When T1-pentamolybdenum trisilicide is calculated with r2SCAN meta-GGA, the volume is 14 Å³ per atom. Experimentally, it has a volume of 14.17 Å³/atom (diffraction).